Simulation summary

[HSE06@PBE] GaSr2SbO6 [P4/mbm, #127]: calculated band-gap energy = 2.38 eV; vs measured: GaSr2SbO6 (B-site ordered tetragonal double perovskite, I4/m): band gap 3.83 eV (powder, 300 K, diffuse reflectance)